DFT results

Within DFT-r2SCAN, ScZr2B4C (P63/mmc, No. 194) is found to have a volume of 11 Å^3/atom. SrB6 (Pm-3m) was studied in DFT-r2SCAN, where its volume equals 10 Å^3/atom. Within DFT-HSE06, HgCd3As2I3 (Pbca, No. 61) is found to have a volume of 32 Å^3/atom. Within DFT-r2SCAN, LiNiGa (P-3m1, No. 164) is found to have a volume of 12 Å^3/atom. Within DFT-r2SCAN, stannite CuZn2GaS4 is found to have a volume of 19 Å^3/atom. Experiment gives it a volume of 19.03 Å³/atom (299 K, diffraction). Within r2SCAN+rVV10, La2S3 (Pnma) is found to have a volume of 25 Å^3/atom. In the lab, it shows a volume of 25.78 Å³/atom (diffraction). Mg4NiSi (Cmce) was studied in DFT-r2SCAN, where its volume equals 20 Å^3/atom. Within r2SCAN+rVV10, LiTi2Te4 (P-3m1) is found to have a volume of 25 Å^3/atom.